First-principles data

tetragonal Cd2ZnTe3 (cadmium zinc telluride) (I-4m2) by GGA-PBEsol -> incompressibility 44 GPa
ScGaN2 (R-3m), -1% biaxial strain in the (0001) plane by GGA-PBEsol -> incompressibility 235 GPa
B3N2As (I-4m2), -0.8% biaxial strain in the (001) plane by GGA-PBEsol -> incompressibility 267 GPa
tetragonal ordered K2Te0.5Se0.5 (P4/mmm) by PET-OMAD-S (machine-learned potential) -> incompressibility 15 GPa
L12 Au3Pt (Pm-3m) by PET-OMAD-S (machine-learned potential) -> incompressibility 187 GPa
fcc aluminium, 12 GPa by PET-OMAD-S (machine-learned potential) -> incompressibility 124 GPa [experiment: Al (Fm-3m) at ambient pressure: bulk modulus 75 GPa (adiabatic)]
hexagonal ScCaSiH (P-6m2) by PET-MAD-S 1.6 (machine-learned potential) -> incompressibility 58 GPa
trigonal intermetallic Ca3Tl2Cd (P-3m1) by LDA -> incompressibility 43 GPa
tetragonal ordered In0.5Ga0.5P (P4/mmm) by MACE-MPA-0 (machine-learned potential) -> incompressibility 85 GPa
tetragonal intermetallic WCo2Al (P4/mmm) by GGA-PBEsol -> incompressibility 248 GPa
Pd (Fm-3m) by GGA-PBEsol -> incompressibility 204 GPa [experiment: bulk modulus 180.8 GPa (298 K, isothermal)]
trigonal Sc2AlN3 (scandium aluminum nitride) (P-3m1) by GGA-PBEsol -> incompressibility 225 GPa
ε-TiH2 (I4/mmm), at 12 GPa by PET-OMAD-S (machine-learned potential) -> incompressibility 181 GPa [experiment: TiH2 (I4/mmm): bulk modulus 142 GPa (powder, synchrotron X-ray diffraction to 90 GPa)]
tetragonal germanium(IV) oxide (GeO2) (I41/amd) by GGA-PBEsol -> incompressibility 182 GPa [experiment: GeO2 (rutile structure, P42/mnm): bulk modulus 257.6 GPa (298 K, adiabatic)]
cubic beryllium telluride (BeTe) (F-43m), 2 GPa by LDA -> incompressibility 72 GPa [experiment: BeTe (zinc blende (B3), F-43m) at ambient pressure: bulk modulus 66.8 GPa (powder, 300 K)]
cubic intermetallic NbVIr6 (Fm-3m) by GGA-PBE -> incompressibility 319 GPa
orthorhombic intermetallic AgAl3 (Cmmm) by PET-OMAD-S (machine-learned potential) -> incompressibility 89 GPa
rock-salt scandium monoselenide by GGA-PBEsol -> incompressibility 92 GPa
cubic Ta6SnSb (tantalum tin antimonide) (Pm-3) by PET-OMAD-S (machine-learned potential) -> incompressibility 184 GPa
diamond-cubic Ge (Fd-3m), -1.5% biaxial strain in the (001) plane by GGA-PBEsol -> incompressibility 74 GPa [experiment: unstrained Ge (4-coordinated, Fd-3m): bulk modulus 75 GPa]
Ti2CuGa (P4/mmm) by PET-OMAD-S (machine-learned potential) -> incompressibility 118 GPa
zinc-blende ZnTe, -1.5% isotropic strain within the (110) plane by GGA-PBEsol -> incompressibility 56 GPa [experiment: unstrained ZnTe (F-43m): bulk modulus 50.9 GPa]
rock-salt lithium chloride by GGA-PBE -> incompressibility 32 GPa [experiment: bulk modulus 29.8 GPa]
tetragonal intermetallic Nb3Ru2Al (P4/mmm) by GGA-PBEsol -> incompressibility 192 GPa